DFT results

[PBE] cubic Tm4CoGa6Al6 (space group Im-3m, cubic): formation energy per atom = -0.5 eV/atom
[PBEsol] colquiriite-type LiCaCrF6, ferromagnetic order: a = 5.084 Å, c-axis lattice parameter = 9.764 Å, density ρ = 3.236 g cm⁻³, mean nearest-neighbour (NN) spacing = 1.960 Å [measured: LiCaCrF6 (P-31c): a = 5.09, c = 9.72 Å (powder X-ray diffraction)]
[vdW-DF-cx] wurtzite LiBr: volume = 26 Å^3/atom [measured: LiBr (Fm-3m): volume = 20.81 Å³/atom (diffraction)]
[LAK] cubic HfPtSi (space group F-43m, cubic): minimum optical phonon frequency ω_min at the Γ point (imaginary modes negative) = 179.5 cm^-1
[rVV10] tetragonal ZnO (space group P4/mmm, tetragonal), -2.4% (001) biaxial strain: ε⊥ (normal to the (001) plane) = -0.340 %
[PBEsol] Hf4AuCuAl6 (space group C2/m), -0.5% biaxial strain in the (001) plane: a = 8.842 Å, b lattice parameter = 5.227 Å, c-axis lattice parameter = 9.109 Å, density ρ = 9.533 g cm⁻³, mean nearest-neighbour (NN) spacing = 2.691 Å, min. Al–1NN distance = 2.512 Å
[MACE-MPA-0 (machine-learned potential)] orthorhombic IrCo2Ni (space group Pmmm, orthorhombic), under +3.6% shear between [010] and [001] (remark: not the ground state): energy difference ΔE with respect to the unstrained lattice = 7.638 meV per atom, τ_shear = 5.640 GPa
[PBEsol] Si2CGe (space group P-4m2), -1% uniaxial strain along [110] (remark: doubtful): density of states within about 0.2 eV of the Fermi energy = 0.137 states/eV per atom